WNiAl3 (I4mm, No. 107) (at 7.5 GPa) was studied in SevenNet-l3i5 (machine-learned potential), where its V/N equals 13 A^3/atom.

Within PBE, TiTaSi4 (F222, No. 22) (at 4 GPa) is found to have a density of states within about 0.2 eV of the Fermi energy of 0.255 states/eV per atom.

Within PBEsol, ThCr2Si2-type BaRu2As2 is found to have a calculated band gap Eg of 0.0 eV. Experiment gives it a band gap of 0 eV (a metal, no gap).

Within PBEsol, WN (I4/mmm) (remark: doubtful: it includes the strain energy of another functional's geometry) is found to have an E_f of -0.2 eV/atom. In experiments on WN (phase not stated), the formation enthalpy is -24 kJ/mol, or -0.124 eV/atom.

Within MACE-MPA-0 (machine-learned potential), Pb2SnSe3 (P-3m1, No. 164) (at 3 GPa) (remark: without LO-TO splitting) is found to have a top zone-centre optical mode of 168 1/cm.

TaNbC (P3m1, No. 156) was studied in PET-OMAD-S (machine-learned potential), where its Hill-averaged shear modulus GH equals 89.11 GPa, its Hill Young's modulus EH equals 234.2 GPa, its c11 equals 384.8 GPa, its c12 equals 109.5 GPa, its c13 equals 131.9 GPa and its c33 equals 372.8 GPa.

Mn3Co3AsP2 (P-62m, No. 189) was studied in r2SCAN, where its net spin moment equals 1.1 Bohr magnetons per atom.

Within r2SCAN, TiWCB (R3m) is found to have a density of states within about 0.2 eV of the Fermi energy of 0.353 states/eV per atom and an avg. Fermi velocity vF of 4.812 10⁵ m/s.